Computed values

[GGA-PBEsol] rhombohedral Nb3Mo3Co7 (space group R3m, rhombohedral), -1% uniaxial deformation along [0001]: DOS within ~0.4 eV of EF = 1.149 states/eV per atom
[r²SCAN] orthorhombic TaW3S8 (space group Pmm2, orthorhombic), -2% biaxial strain parallel to (010): DOS within ~0.4 eV of EF = 0.247 states/eV per atom
[GGA-PBEsol] rhombohedral PdCo (space group R-3m, rhombohedral), -2.25% biaxial strain parallel to (0001) (remark: not the ground state): DOS within ~0.4 eV of EF = 1.515 states/eV per atom, highest spin magnetic moment among all atomic sites = 1.802 μ_B, elastic strain energy = 17.62 meV/atom, mean in-plane stress (negative in compression) = -10.23 GPa [experiment: unstrained PdCo (alloy, Fm-3m): ordered moment = 2 μB (for Co, neutron diffuse scattering)]
[PW91] tetragonal MgFe3Se4 (space group P-4m2, tetragonal), non-spin-polarized: DOS within ~0.4 eV of EF = 1.039 states/eV per atom
[DFT-LDA] BaHfNi4Al6 (space group P6/mmm): DOS within ~0.4 eV of EF = 0.586 states/eV per atom
[PBE+D2] ScBN2 (space group P-62m) (remark: doubtful): DOS within ~0.4 eV of EF = 0.098 states/eV per atom
[GGA-PBEsol] WRu11 (space group R32): DOS within ~0.4 eV of EF = 0.890 states/eV per atom
[revTPSS] monoclinic RuPd3Si8 (space group C2/m, monoclinic), P = 4.5 GPa: DOS within ~0.4 eV of EF = 0.221 states/eV per atom